r2SCAN gives Pt4Ag7 [Cm] a calculated band-gap energy of 0.00 eV.
Experiment gives GaP (P63mc) a band gap of 2.19 eV (nanostructure, film, 10 K, photoluminescence excitation). G0W0 with spin-orbit coupling gives hexagonal GaP a calculated band-gap energy of 2.34 eV.
DD-RSH-CAM with spin-orbit coupling predicts that Lu2(CN2)3 [R-3c] has a calculated band-gap energy of 6.87 eV.
HSE06 gives MgPdTe [No. 216] a calculated band-gap energy of 0.00 eV.
PBEsol predicts that Ca2Au3Ga2 [No. 63] has a calculated band-gap energy of 0.00 eV.
HSE06 gives stannite CuZn2GaSe4 [I-42m] a calculated band-gap energy of 1.80 eV.
r2SCAN gives MgSn2O3 [No. 62] a calculated band-gap energy of 1.28 eV.
G0W0 with spin-orbit coupling predicts that Pb4Zr3TiO12 [No. 1] has a calculated band-gap energy of 4.27 eV.